{"compound": "Br6 Rb1 V1", "space_group": "C2/m", "method": "PBEsol", "mean distance between the Br site and its first-shell neighbors [Å]": 2.424}
{"compound": "Mo1 Re1 Si1", "space_group": "P-62m", "method": "PET-OMAD-S (machine-learned potential)", "remark": "without LO-TO splitting", "highest Γ-point phonon frequency [1/cm]": 384}
{"compound": "Cr3Si-type Nb3Rh", "system": "+1% [110] uniaxial strain", "method": "PET-OMat-S (machine-learned potential)", "lowest zone-center optical phonon frequency (negative if imaginary) [1/cm]": 115.9}
{"compound": "Rh2 Ta1 Ti5", "space_group": "P-4m2", "method": "PBEsol", "bulk modulus B [GPa]": 175}
{"compound": "B6 Mg1 Ti2", "space_group": "P6/mmm", "method": "PET-MAD-S 1.6 (machine-learned potential)", "VRH shear modulus G [GPa]": 194.2, "polycrystalline Young's modulus (Hill) [GPa]": 420.2, "elastic tensor component C11 [GPa]": 463.5, "elastic tensor component C12 [GPa]": 33.17, "elastic tensor component C13 [GPa]": 38.63, "elastic tensor component C33 [GPa]": 366.4}
{"compound": "hexagonal Ga2S3", "method": "evGW@r2SCAN", "calculated minimum vertical band gap [eV]": 3.763, "expt.": "Ga2S3 (Cc): band gap 3.2 eV"}
{"compound": "Ni1 Ru5", "space_group": "P-6m2", "system": "under 20 GPa", "method": "PBEsol", "lowest zone-center optical phonon frequency (negative if imaginary) [1/cm]": 90.99}
{"compound": "Cu1 Sn1", "space_group": "P2/m", "method": "r2SCAN", "remark": "doubtful: it relaxed to a cell whose proportions differ from the given one's by over 8%", "volume per atom [Å³/atom]": 19, "expt.": "Cu1 Sn1 (P63/mmc): volume 19.33 Å³/atom (diffraction)"}
{"compound": "C2 Sc1", "space_group": "P6/mmm", "method": "PBEsol", "DOS within ~0.2 eV of EF [states/eV per atom]": 0.338, "average electron speed at the Fermi level [10⁵ m/s]": 6.504}
{"compound": "Ga4 S1 Se5", "space_group": "Cm", "method": "HSE06", "volume per atom [Å³/atom]": 28}
{"compound": "Ni1 Sb1 Sc2", "space_group": "Amm2", "system": "with the lattice vectors of Sc2NiAs", "method": "AM05", "DOS within ~0.2 eV of EF [states/eV per atom]": 0.661, "average electron speed at the Fermi level [10⁵ m/s]": 2.745}
{"compound": "Cr1 Ni5", "space_group": "P-62m", "method": "LDA", "DOS within ~0.2 eV of EF [states/eV per atom]": 1.483, "largest single-site spin moment (m_max) [Bohr magnetons]": 0.000}
{"compound": "As1 Ga4 N3", "space_group": "P-43m", "method": "r2SCAN", "density ρ [g/cm^3]": 5.914, "average nearest-neighbor distance [Å]": 2.057, "a [Å]": 4.808, "avg. distance from As to its 4 NNs [Å]": 2.272, "avg. distance from N to its 4 NNs [Å]": 2.027}
{"compound": "GaAl2N3", "space_group": "I-4m2", "system": "-3% biaxial strain in the (001) plane, other dimensions held", "method": "LDA", "electron band mass [mₑ]": 0.37}
{"compound": "Hf1 Se2 Sn1 Te2", "space_group": "Pm", "method": "r2SCAN+D3(BJ)", "E_form [eV atom⁻¹]": -0.7}
{"compound": "As1 Cl5 Fr2", "space_group": "I4mm", "system": "ε_biax = +1.5% in the (001) plane, all other strains zero", "method": "TASK", "calculated band gap [eV]": 4.3}
{"compound": "Ag2 Hf1 Ir1", "space_group": "P4/mmm", "method": "vdW-DF3-opt2", "volume per atom [Å³/atom]": 17}
{"compound": "B2 CoHf", "method": "LDA", "remark": "not the ground state; without LO-TO splitting", "highest Γ-point phonon frequency [1/cm]": 174}
{"compound": "Al5 Cu1 Rh4", "space_group": "P-6m2", "method": "MS-PBEl", "DOS within ~0.2 eV of EF [states/eV per atom]": 0.597}
{"compound": "B4 V1 Y1", "space_group": "P6/mmm", "method": "PET-OMat-S (machine-learned potential)", "VRH shear modulus G [GPa]": 198.1, "polycrystalline Young's modulus (Hill) [GPa]": 444.2, "elastic tensor component C11 [GPa]": 486.1, "elastic tensor component C12 [GPa]": 33.71, "elastic tensor component C13 [GPa]": 96.06, "elastic tensor component C33 [GPa]": 341.8}
{"compound": "Nb1 Ru1 Si1", "space_group": "P-6m2", "method": "SCAN", "E_form [eV atom⁻¹]": -0.6}
{"compound": "As2 Lu3 S1", "space_group": "P-3m1", "system": "with the lattice vectors of Sc3As2S", "method": "PBEsol", "DOS within ~0.2 eV of EF [states/eV per atom]": 0.216, "directionally averaged bare plasma frequency [eV]": 4.682, "free-carrier plasma energy in the ab plane [eV]": 4.920, "free-carrier plasma energy in the c direction [eV]": 4.166, "directionally averaged resistivity–mean free path product [10⁻¹⁶ Ω m²]": 19.44, "basal-plane resistivity scaling figure of merit (ρ0λ) [10⁻¹⁶ Ω m²]": 17.64}
{"compound": "Co1 Ge1 N2", "space_group": "P63/mmc", "method": "r2SCAN", "E_form [eV atom⁻¹]": 0.4}
{"compound": "Fr1 Lu1 Se2", "space_group": "R-3m", "system": "ε_biax = +1.6% in the (10-10) plane", "method": "r2SCAN", "εzz (z normal to the (10-10) plane) [%]": -0.982}
{"compound": "Ir1 K1 Se2", "space_group": "P-3m1", "method": "r2SCAN+D3(BJ)-ATM", "static dielectric constant κ": 10}
{"compound": "As2 Fe1 O1", "space_group": "Pmc21", "system": "-1.2% [100] uniaxial strain", "method": "SOGGA", "largest single-site spin moment (m_max) [Bohr magnetons]": 3.089}
{"compound": "Ge1 In1 N2 Ta4", "space_group": "P-6m2", "method": "PET-OMat-S (machine-learned potential)", "lowest zone-center optical phonon frequency (negative if imaginary) [1/cm]": 57.95}
{"compound": "LaNiCuGa", "space_group": "R3m", "method": "HSE06", "DOS within ~0.2 eV of EF [states/eV per atom]": 0.561, "average electron speed at the Fermi level [10⁵ m/s]": 4.880}
{"compound": "Cs2KIn2I5", "space_group": "C2/m", "method": "rev-vdW-DF2", "remark": "doubtful: it includes the strain energy of another functional's geometry", "E_form [eV atom⁻¹]": -1.3}
{"compound": "BaSrPdAg", "space_group": "Amm2", "method": "PBEsol", "lowest zone-center optical phonon frequency (negative if imaginary) [1/cm]": 63.75}
{"compound": "Mo2 S1 Se7 W2", "space_group": "Cm", "system": "-0.5% [001] uniaxial strain", "method": "r2SCAN+D3(BJ)", "a [Å]": 26.59, "unit cell dimension b [Å]": 3.286, "unit-cell parameter c [Å]": 5.656, "density ρ [g/cm^3]": 7.872, "average nearest-neighbor distance [Å]": 2.492, "minimum first-shell coordination distance d_min of W [Å]": 2.520}
{"compound": "I3 Sn1 Tl1", "space_group": "R-3", "method": "HSE06", "E_form [eV atom⁻¹]": -0.7}